Compound, Space group, System, Theory, Remark, Result, experiment
ZrSnC2, P-4m2, -, MACE-MPA-0 (machine-learned potential), -, Hill shear modulus 23.72 GPa; E_VRH 65.99 GPa; C11 175.1 GPa; C12 53.72 GPa; C13 92.23 GPa; C33 101.3 GPa, -
Ba₂ZrRuO₆, No. 123, -, SevenNet-0 (machine-learned potential), not the ground state, Hill shear modulus 72.97 GPa; E_VRH 188.2 GPa; C11 255.0 GPa; C12 94.19 GPa; C13 96.83 GPa; C33 256.8 GPa, -
In2GaN3, I4/mmm, -, GGA-PBEsol, -, Hill shear modulus 109.1 GPa; E_VRH 273.2 GPa; C11 350.6 GPa; C12 74.53 GPa; C13 129.2 GPa, -
ordered Cd₀.₅Hg₀.₅Se, No. 160, -, GGA-PBEsol, -, Hill shear modulus 14.59 GPa; E_VRH 40.01 GPa; energy per atom referenced to the Pmn21 structure -1.06 meV atom⁻¹; νH 0.371; polycrystalline longitudinal sound velocity 3.228 km s⁻¹; polycrystalline transverse sound velocity 1.460 km s⁻¹, -
ScZnInC₂, No. 115, -, PET-OMAD-S (machine-learned potential), -, Hill shear modulus 48.49 GPa; E_VRH 124.7 GPa; C11 172.9 GPa; C12 88.81 GPa; C13 36.84 GPa; C33 202.2 GPa, -
face-centered cubic palladium, -, -, PET-OMat-S (machine-learned potential), -, Hill shear modulus 36.20 GPa; E_VRH 101.0 GPa; C11 178.4 GPa; C12 149.6 GPa; C44 65.79 GPa; νH 0.394, "shear modulus 44 GPa (fcc), Young's modulus 117 GPa (cold worked), C11 224 GPa (fcc), C12 176 GPa (single crystal, 300 K), C44 71.7 GPa (fcc, 298 K), Poisson's ratio 0.39 (polycrystal, 295 K)"
InP (indium phosphide), No. 194, -, GFN1-xTB (tight binding), -, Hill shear modulus 41.28 GPa; E_VRH 107.6 GPa; E − EWZ 95.81 meV atom⁻¹, "InP (F-43m): Young's modulus 86 GPa; InP (zincblende, F-43m): shear modulus 36.5 GPa (isotropic polycrystal average)"
Ti5NbN6, P-3m1, -, SevenNet-0 (machine-learned potential), -, Hill shear modulus 122.8 GPa; E_VRH 321.4 GPa; C11 442.4 GPa; C12 178.0 GPa; C13 226.4 GPa; C33 374.2 GPa, -
Al₃PAs₂, No. 20, -, GFN1-xTB (tight binding), -, Hill shear modulus 31.77 GPa; E_VRH 82.51 GPa; highest Gamma-point phonon wavenumber of the calculated cell 408.0 cm⁻¹; energy difference ΔE with respect to the I4̄m2 ordered configuration -4.186 meV atom⁻¹, -
CdMgS2, P3m1, -, PET-OMat-S (machine-learned potential), -, Hill shear modulus 18.17 GPa; E_VRH 49.04 GPa; C11 79.28 GPa; C12 45.16 GPa; C13 38.44 GPa; C33 85.32 GPa, -
BaGeSi, R3m, -, PET-OMAD-S (machine-learned potential), -, Hill shear modulus 29.70 GPa; E_VRH 73.24 GPa; C11 79.15 GPa; C12 24.62 GPa; C13 23.73 GPa; C33 113.5 GPa, -
Li₂Fe₃NbO₈, No. 166, -, MACE-MPA-0 (machine-learned potential), not the ground state, Hill shear modulus 52.06 GPa; E_VRH 134.9 GPa; C11 181.0 GPa; C12 74.58 GPa; C13 61.68 GPa; C33 238.2 GPa, -
HfWC, No. 156, -, PET-OMat-S (machine-learned potential), -, Hill shear modulus 103.4 GPa; E_VRH 268.2 GPa; C11 396.4 GPa; C12 122.8 GPa; C13 135.7 GPa; C33 393.6 GPa, -
cubic Laves phase SrPd₂, -, -, PET-OMat-S (machine-learned potential), -, Hill shear modulus 30.50 GPa; E_VRH 80.95 GPa; C11 108.2 GPa; C12 62.89 GPa; C44 37.22 GPa; νH 0.327, -
Ti2N2S, Cmc21, -, SevenNet-l3i5+D3(BJ) (machine-learned potential), -, Hill shear modulus 16.43 GPa; E_VRH 43.15 GPa; νH 0.313; polycrystalline longitudinal sound velocity 4.442 km s⁻¹; polycrystalline transverse sound velocity 2.316 km s⁻¹; ΘD (elastic) 300.6 K, -
P-gold(I) bromide, -, -, DFT-LDA, -, Hill shear modulus 9.32 GPa; E_VRH 24.89 GPa; C11 41.35 GPa; C12 31.86 GPa; C13 16.48 GPa, -
wurtzite cadmium selenide, -, -, PET-OMat-S (machine-learned potential), -, Hill shear modulus 15.83 GPa; E_VRH 42.53 GPa; C11 67.70 GPa; C12 37.60 GPa; C13 30.33 GPa; C33 74.55 GPa, "shear modulus 15.3 GPa, Young's modulus 42.17 GPa (polycrystal, 295 K, from pulse-echo speeds of sound), C11 74.1 GPa (hexagonal, single crystal, constant electric field), C12 45.16 GPa (hexagonal, single crystal, 298 K), C13 39.3 GPa (single crystal, 298 K), C33 81.7 GPa"
PbPd₃Te₄, No. 47, -, MACE-MPA-0 (machine-learned potential), doubtful: it relaxed to a cell whose proportions differ from the given one's by over 8%, Hill shear modulus 8.26 GPa; E_VRH 23.42 GPa, -
ZnGeN₂ (zinc germanium nitride), No. 160, -, GGA-PBEsol, -, Hill shear modulus 79.39 GPa; E_VRH 204.9 GPa; C11 289.8 GPa; C12 116.8 GPa; C13 84.34 GPa; C33 317.6 GPa, -
perovskite potassium magnesium fluoride, No. 221, -, DFT-LDA, -, Hill shear modulus 55.44 GPa; E_VRH 138.2 GPa; C11 179.3 GPa; C12 46.92 GPa; C44 49.23 GPa, "shear modulus 48.8 GPa, C11 138.5 GPa (298 K, ultrasonic pulse superposition), C12 44.1 GPa (298 K, ultrasonic pulse superposition), C44 49.83 GPa"
CoPtNi₂, No. 10, -, MACE-MPA-0 (machine-learned potential), -, Hill shear modulus 104.6 GPa; E_VRH 270.9 GPa; νH 0.294; polycrystalline longitudinal sound velocity 5.370 km s⁻¹; polycrystalline transverse sound velocity 2.899 km s⁻¹; ΘD (elastic) 416.4 K, -
ZrMoS₄, No. 187, -, r2SCAN+rVV10, -, Hill shear modulus 24.17 GPa; E_VRH 62.23 GPa; C11 168.6 GPa; C12 69.94 GPa; C13 8.70 GPa; C33 44.57 GPa, -
InAl₂P₃, No. 156, on the lattice of InAl2As3, DFT-LDA, -, Hill shear modulus 39.58 GPa; E_VRH 93.95 GPa; C11 107.9 GPa; C12 24.13 GPa; C13 17.21 GPa, -
TeMoO6, P4mm, -, GGA-PBEsol, -, Hill shear modulus 109.8 GPa; E_VRH 273.9 GPa; C11 347.3 GPa; C12 203.2 GPa; C13 42.87 GPa; C33 369.4 GPa, -